Crystal	Space group	Case	Method	Remark	Result	experimental value
Li2F	#164	-0.8% uniaxial strain along [11-20]	DFT-PBEsol	-	volume 11.7 Å³/atom	-
Rb2PdTe2	Immm	+1.5% biaxial strain in the (001) plane	DFT (LDA)	-	min. optical phonon freq. at Γ (imag. as negative) 42.72 cm^-1	-
In2ZnGe	Cmcm	-	DFT-r2SCAN	doubtful	density of states within about 0.2 eV of the Fermi energy 0.355 states/eV per atom	-
GeSSe	#11	-	PBE+D3(BJ)	-	volume 20.8 Å³/atom	-
L21 MnFe2Al	-	-	MACE-MPA-0 (machine-learned potential)	-	G_Hill 87.00 GPa; Hill-averaged Young's modulus 224.3 GPa; elastic constant C11 233.6 GPa; elastic constant C12 149.4 GPa; elastic constant C44 140.9 GPa; ν_VRH 0.289	-
ZrGeO4	#65	-	DFT-PBE	-	m_e* 0.39 m_e	-
Zr2InC MAX phase	-	-	DFT-PBEsol	doubtful: the average over energy may be far from the value at the Fermi level itself, and can even change the other way	density of states within about 0.2 eV of the Fermi energy 0.285 states/eV per atom	-
ordered Sn0.625Ge0.375	#8	-	DFT-r2SCAN	-	volume 30.4 Å³/atom	-
MgO	#194	-	DFT (LDA)	doubtful: it relaxed to a cell whose proportions differ from the given one's by over 8%	volume 16.1 Å³/atom	MgO (Fm-3m): volume = 9.33 Å³/atom (diffraction)
Ba2SrTi3O9	#99	+0.8% biaxial strain in the (001) plane	DFT (LDA)	-	relative change in the (001) interplanar spacing -0.716 %	-
ZrS2	#164	-	DFT-PBEsol	doubtful: it includes the strain energy of another functional's geometry	heat of formation -1.59 eV/atom	formation enthalpy = -577.4 kJ/mol (hexagonal, 298 K)
Pb3SSe2	#164	-	DFT-PBE	doubtful	hole conductivity effective mass (directional harmonic mean) 0.125 m_e	-
Al3NSb2	#156	-2.4% biaxial strain in the (0001) plane	r2SCAN+rVV10	doubtful	DOS at E_F 0.263 states/eV per atom	-
NaNbO2	P63/mmc	-	GW (G0W0@PBE)	-	theoretical bandgap energy 2.16 eV	-
ordered HgS0.5Te0.5	#115	-1% biaxial strain in the (001) plane	SCAN	-	theoretical bandgap energy 0.00 eV	-
In2GaAlO6	R3	-	SCAN	doubtful	hole conductivity effective mass (directional harmonic mean) 1.776 m_e	-